Computed values

* Si11 Sn1 [#115], +3% equibiaxial strain in (001): GFN1-xTB (tight binding) computed Eg^dir 0.282 eV
* Cl6 La1 Y1 [#174], +2% equibiaxial strain in (0001): HSE03 computed Eg^dir 5.158 eV
* Ga1 In1 N2 [#115]: DFT (LDA) computed Eg^dir 0.390 eV [experimental value: In0.5Ga0.5N (alloy, wurtzite, P63mc): band gap 1.75 eV (film, 295 K, optical absorption)]
* wurtzite BAs: GW (G₀W₀@PBE) computed Eg^dir 2.960 eV [experimental value: BAs (zinc blende, F-43m): smallest direct gap 4.12 eV (300 K, spectroscopic ellipsometry)]